Simulation summary

## CsCl-type CaHg in #221, (211) surface plane
r2SCAN meta-GGA results
surface energy: 0.76 J/m²

## Fe7Ni3 in C2/m
r2SCAN meta-GGA results
energy of formation: -0.04 eV per atom

## C15 Ir₂Y in #227, compare: elements
BEEF-vdW results
formation energy in BEEF-vdW: -0.810 eV per atom
spread of the formation energy over BEEF-vdW's ensemble: 0.128 eV per atom
observed: formation enthalpy -178.2 kJ/mol, or -0.6156 eV/atom (powder, direct synthesis calorimetry at 1473 K)

## Er-Co-Al compound Er₂Co₂Al in #71
r2SCAN meta-GGA results
energy of formation: -0.34 eV per atom

## HfSi in Cmcm, no spin
r2SCAN meta-GGA results
volume: 16.9 Å³ per atom
observed: HfSi (Pnma): volume 16.97 Å³/atom (diffraction)

## V₃Te₂ (vanadium telluride) in #139
r2SCAN meta-GGA results
volume: 21.0 Å³ per atom

## RaBiO2Cl in Cmcm
r2SCAN+rVV10 results
energy of formation: -2.24 eV per atom

## S₃Sb₈ in #166, (01-15) surface plane
r2SCAN+rVV10 results
work function: 4.46 eV